{"compound": "alpha-O₇V₂Zn₂", "system": "+1% biaxial strain in the (001) plane", "method": "r2SCAN+D3(BJ)-ATM", "ε∞ (isotropic average)": 4.106, "long-wavelength refractive index n∞ averaged over polarisation directions": 2.026}
{"compound": "Al₂O₄Sr", "space_group": "#5", "system": "-1.5% biaxial strain in the (010) plane", "method": "r2SCAN+D4", "ε∞ (isotropic average)": 2.766, "long-wavelength refractive index n∞ averaged over polarisation directions": 1.663, "experiment": "unstrained Al2O4Sr (P21): refractive index 1.649 (at 589 nm, least principal value)"}
{"compound": "Be2Zn2STe3", "space_group": "Pm", "method": "DFT (PBEsol)", "remark": "doubtful", "ε∞ (isotropic average)": 7.699, "long-wavelength refractive index n∞ averaged over polarisation directions": 2.775}
{"compound": "AgSe₂Y", "space_group": "#5", "method": "EV93", "ε∞ (isotropic average)": 7.868, "long-wavelength refractive index n∞ averaged over polarisation directions": 2.805}
{"compound": "Na2AlGaTe4", "space_group": "I-42m", "method": "r2SCAN+D3(BJ)-ATM", "remark": "doubtful", "ε∞ (isotropic average)": 7.368, "long-wavelength refractive index n∞ averaged over polarisation directions": 2.714}
{"compound": "PRbZn", "space_group": "#194", "method": "DFT (PBEsol)", "remark": "doubtful", "ε∞ (isotropic average)": 8.105, "long-wavelength refractive index n∞ averaged over polarisation directions": 2.847}
{"compound": "BaC₄Mg", "space_group": "#65", "method": "DFT-LDA", "ε∞ (isotropic average)": 3.582, "long-wavelength refractive index n∞ averaged over polarisation directions": 1.893}
{"compound": "CsH₂I", "space_group": "#59", "method": "EV93", "ε∞ (isotropic average)": 2.618, "long-wavelength refractive index n∞ averaged over polarisation directions": 1.618}
{"compound": "YAlO3", "space_group": "P63cm", "method": "DFT (PBEsol)", "ε∞ (isotropic average)": 3.839, "long-wavelength refractive index n∞ averaged over polarisation directions": 1.959, "ne − no": -0.044, "experiment": "YAlO3 (Pnma): refractive index 1.95 (single crystal, at 370 nm, Ce-activated), size of the birefringence 0.017 (single crystal, at 589 nm); YAlO3 (orthorhombic distorted perovskite (Pbnm), Pnma): electronic permittivity 3.7 (single crystal, along c, 300 K, spectroscopic ellipsometry)"}
{"compound": "K₂SSbScTe₃", "space_group": "#6", "method": "DFT (PBEsol)", "ε∞ (isotropic average)": 9.700, "long-wavelength refractive index n∞ averaged over polarisation directions": 3.115}
{"compound": "Li2Ba2ZrS5", "space_group": "C2/m", "system": "+1% biaxial strain in the (001) plane, other dimensions held", "method": "DFT (PBEsol)", "remark": "doubtful", "ε∞ (isotropic average)": 6.164, "long-wavelength refractive index n∞ averaged over polarisation directions": 2.483}
{"compound": "ClF₃H₂Na₂", "space_group": "#6", "method": "DFT (PBEsol)", "ε∞ (isotropic average)": 1.965, "long-wavelength refractive index n∞ averaged over polarisation directions": 1.402}